Computed values

| Formula | Space group | System | Method | Result | expt. |
|---|---|---|---|---|---|
| BaRh2Sn2 | I4/mmm | (105) surface | PBEsol | workfunction 3.37 eV | - |
| skutterudite Sn₃Ir₂Se₃ | - | - | HSE06 | theoretical E_gap 1.13 eV | - |
| ordered ZnTe₀.₂S₀.₈ | No. 160 | - | r2SCAN+rVV10 | shear modulus 33 GPa; Young's modulus 85 GPa | - |
| SrBi₃ | No. 221 | - | PBEsol | theoretical E_gap 0.00 eV | band gap 0 eV (a metal, no gap) |